Computed values

Calculations on ScZrCuZn (space group P4mm) with GGA-PBEsol (remark: without LO-TO splitting) yield an ω_max(Γ) of 211 cm⁻¹.
With PET-MAD-S 1.6 (machine-learned potential), we obtain for Mg2Sc2Pt3 (space group R-3m) (remark: without LO-TO splitting) an ω_max(Γ) of 297 cm⁻¹.
With r²SCAN, we obtain for K2PbZnF6 (space group Fm-3m) (remark: without LO-TO splitting) an ω_max(Γ) of 505 cm⁻¹.
Calculations on β-HgS (space group F-43m) (-0.5% uniaxial strain along [001]) with optPBE-vdW (remark: without LO-TO splitting) yield an ω_max(Γ) of 151 cm⁻¹. As measured, HgS (F-43m) has a highest zone-centre phonon of 177 cm⁻¹ (film, optical spectra).
With PET-OMat-S (machine-learned potential), we obtain for Pd5Sn (space group C2/m) (+1.5% biaxial strain in the (010) plane) (remark: without LO-TO splitting) an ω_max(Γ) of 192 cm⁻¹.
Calculations on CuAl (space group Pm-3m) ((001) plane strained biaxially by +2.4%, remaining dimensions unchanged) with HSE06 (remark: without LO-TO splitting) yield an ω_max(Γ) of 217 cm⁻¹.
With MACE-MPA-0 (machine-learned potential), we obtain for KB3S5 (space group P1) (+2.4% uniaxial strain parallel to [010]) (remark: without LO-TO splitting) an ω_max(Γ) of 844 cm⁻¹.
Calculations on LaSeF (space group P-6m2) with LDA (remark: without LO-TO splitting) yield an ω_max(Γ) of 327 cm⁻¹.
Calculations on MgZnGeS4 (space group I-4) (+2.4% uniaxial strain parallel to [110]) with r²SCAN (remark: without LO-TO splitting) yield an ω_max(Γ) of 383 cm⁻¹.
With HSE06, we obtain for ZnTlAlSe3Te (space group P1) (remark: without LO-TO splitting) an ω_max(Γ) of 353 cm⁻¹.
With r²SCAN, we obtain for Sc2O2Se (space group P-3m1) (-1% uniaxial strain parallel to [0001]) (remark: without LO-TO splitting) an ω_max(Γ) of 514 cm⁻¹.
With r²SCAN, we obtain for NaInGeO4 (space group I-4) (remark: without LO-TO splitting) an ω_max(Γ) of 802 cm⁻¹.
With r²SCAN, we obtain for Sr2TaNO3 (space group Cmcm) (-3.6% biaxial strain in the (010) plane) (remark: without LO-TO splitting) an ω_max(Γ) of 1023 cm⁻¹.
With GGA-PBEsol, we obtain for SrLaAuSTe2 (space group Cmcm) (remark: without LO-TO splitting) an ω_max(Γ) of 240 cm⁻¹.
Calculations on BaPtZnIn (space group R3m) (-0.75% uniaxial strain along [0001]) with r²SCAN (remark: without LO-TO splitting) yield an ω_max(Γ) of 182 cm⁻¹.
Calculations on lithium peroxide (space group P-6m2) (+1.5% [0001]/[11-20] shear strain) with GGA-PBEsol (remark: without LO-TO splitting) yield an ω_max(Γ) of 838 cm⁻¹. Experimentally, unstrained LiO (P63/mmc) has a highest zone-centre phonon of 790 cm⁻¹ (powder, Raman).